CoNi₃Si₄ (space group Pm, No. 6) was studied in PET-OMat-S (machine-learned potential), where its formation energy equals -0.5 eV per atom.

Ge₂Si₃ (space group R3m, No. 160) was studied in PBE, where its formation energy equals 0.0 eV per atom.

Within LDA, SrCdS2O8 (space group Amm2) (remark: doubtful: it includes the strain energy of another functional's geometry) is found to have a formation energy of -2.1 eV per atom.

ZrSe₂ (space group Pca2₁, No. 29) was studied in MACE-MPA-0 (machine-learned potential), where its formation energy equals -1.2 eV per atom.

BN (space group P6̄m2, No. 187) was studied in PET-MAD-S 1.6 (machine-learned potential) (remark: doubtful: it includes the strain energy of another functional's geometry), where its formation energy equals 1.2 eV per atom. Experiment gives BN (phase not stated) a formation enthalpy of -254.4 kJ/mol (298 K).

CsLiTa2O6 (space group P4/mmm) was studied in SevenNet-0 (machine-learned potential), where its formation energy equals -2.5 eV per atom.

AlWN₂ (space group P3̄m1, No. 164) was studied in PBE (remark: doubtful: it includes the strain energy of another functional's geometry), where its formation energy equals -0.6 eV per atom.

CuNbO₃ (space group R3̄c, No. 167) was studied in PBE, where its formation energy equals -1.9 eV per atom.

Within PET-MAD-S 1.6 (machine-learned potential), GeBiGaSe4 (space group I-4m2) is found to have a formation energy of -0.2 eV per atom.

ZrGeO₄ (space group P4̄m2, No. 115) was studied in PBE, where its formation energy equals -2.3 eV per atom.

Within SevenNet-l3i5 (machine-learned potential), PbRuO₃Se (space group Amm2, No. 38) (remark: doubtful: it relaxed to a cell whose proportions differ from the given one's by over 8%) is found to have a formation energy of -0.6 eV per atom.

Within PBE, Cs₂Te (space group Fdd2, No. 43) (remark: doubtful: it includes the strain energy of another functional's geometry) is found to have a formation energy of -1.0 eV per atom. When Cs2Te (Pnma) is measured, the formation enthalpy is -363 kJ/mol (at 298.15 K, by solution calorimetry).

Within PBEsol, PbMnPAs (space group P3m1, No. 156) is found to have a formation energy of 0.2 eV per atom.

ScFeAl₂O₆ (space group P3̄m1, No. 164) was studied in PBE (remark: not the ground state; doubtful: it includes the strain energy of another functional's geometry), where its formation energy equals -2.6 eV per atom.

Within PBE, In₃AsSb₂ (space group P3m1, No. 156) is found to have a formation energy of -0.2 eV per atom.

Within MACE-MPA-0 (machine-learned potential), β1-NiZn is found to have a formation energy of -0.2 eV per atom.